Calculated properties

r²SCAN predicts that Au4Tl2S3 [Pmmn] has a lattice parameter a of 7.577 Å, a b-axis lattice constant of 12.18 Å and a lattice constant c of 4.803 Å. Measurements on it find a = 7.507, b = 11.918, c = 4.688 Å (diffraction, on the paper's own axes).
r²SCAN gives a neutral Ni_i center in Cr2NiS4 [Fd-3m] (28-atom host supercell) (remark: doubtful) a density of states N(E) averaged over approximately EF ± 0.4 eV of 0.422 states/eV per atom, a spin polarization ratio near the Fermi energy of 49.15 %, a net spin magnetisation per cell of 16.75 Bohr magnetons and a largest local magnetic moment (spin contribution) of 2.899 Bohr magnetons.
PET-OMat-S (machine-learned potential) gives Pt3Co8 [C2/m] a mean atomic volume of 12.3 Å^3/atom.
DFT-LDA gives a (010)-oriented surface of ordered Mg0.5Cd0.5Te [C2/m] (slab thickness = 8.4 Å) (remark: doubtful: the gap is so narrow that the bands may be crossed or inverted) a calculated min. direct gap of 0.317 eV.
MEAM (force field) predicts that Mn3Fe6Co4Ni2 [P-1] has a mean atomic volume of 11.6 Å^3/atom.
r²SCAN predicts that a Se_O center (4-fold site) in hexagonal GaInO3 [P63/mmc] (1 out of 18) has a lattice parameter a of 3.349 Å, a lattice constant c of 12.50 Å, a mean distance between the dopant and its 4 nearest neighbours of 2.456 Å and a ΔV_atom/V_atom of 5.503 %.
HSE03 predicts that a (100)-oriented surface of Mo2WO6 [P42/mnm] (slab thickness = 7.4 Å) has a calculated Eg of 0.00 eV.
r2SCAN+SOC gives a neutral Sc interstitial in Sc6GeSe2S3 [C2/m] (36-atom cell) a density of states N(E) averaged over approximately EF ± 0.4 eV of 0.480 states/eV per atom.
B3PW91 gives AlLiRb2H6 [P-3m1] a calculated maximum bandgap in the neighbourhood of the Fermi energy of 4.022 eV and a calculated E_gap (HOMO-LUMO) of 4.022 eV.
r²SCAN predicts that a (110)-oriented surface of Heusler SnNi2U (slab thickness = 9.0 Å) has a calculated Eg of 0.00 eV.
GAM predicts that a neutral V_Ag center in GaCrAg2O4 [C2/m] (32-atom host supercell) (remark: doubtful) has a net spin magnetisation per cell of 0.175 Bohr magnetons and a largest local magnetic moment (spin contribution) of 2.838 Bohr magnetons.
PET-OMat-S (machine-learned potential) predicts that Al4NiCo3Mn8 [P-43m] has a mean atomic volume of 11.7 Å^3/atom.
r²SCAN gives ordered Cd0.75Zn0.25S0.25Te0.75 [Amm2] a calculated Eg of 0.44 eV.
r²SCAN gives AgPd5P [P4/mmm] a density of states N(E) averaged over approximately EF ± 0.4 eV of 0.471 states/eV per atom.
HSE gives Re substituting for Li in LiNbO2 [P63/mmc] (1 in 8) a substitution energy E_sub of 9.15 eV.
optB86b-vdW gives a (10-10)-oriented surface of ordered YPt2In0.5Ga0.5 [P-3m1] (slab thickness = 11.5 Å) a density of states N(E) averaged over approximately EF ± 0.2 eV of 0.516 states/eV per atom.